First-principles data

compound & symmetry & method & calculated minimum direct band gap [eV] & experimental value \\
\hline
monoclinic Sr$_2$InTaO$_6$ & P2$_1$/c & HSE06@PBE & 6.125 & band gap = 3.84 eV (powder, diffuse reflectance) \\